Within PBE, ordered PbZr₀.₅Ti₀.₅O₃ [Amm2, orthorhombic] is found to have a calculated minimum direct band gap of 2.343 eV.
Within HSE06@PBE, InAl₅N₆ (indium aluminum nitride) [P3m1, trigonal] (biaxial ε∥ = -1.6%, (0001) plane) is found to have a calculated minimum direct band gap of 2.623 eV.
Within HSE06@PBE, zinc blende HfC [F4̄3m, cubic] (at p = 12 GPa) is found to have a calculated minimum direct band gap of 0.676 eV.
When SiO2 (P42/mnm) is measured, the optical gap is 8.75 eV (single crystal, 290 K, optical absorption threshold). Within PBE+D3, α-quartz SiO₂ [P3₂21, trigonal] is found to have a calculated minimum direct band gap of 6.059 eV.